Computed values

As measured, Cu2ZnSnS4 (I-4) has a volume of 20.02 Å³/atom (293 K, diffraction). Calculations on kesterite-type CZTS with RPBE yield a V/N of 21.7 Å³ per atom.

With MACE-MPA-0 (machine-learned potential), we obtain for MnMoP2 [No. 164] a V/N of 13.2 Å³ per atom.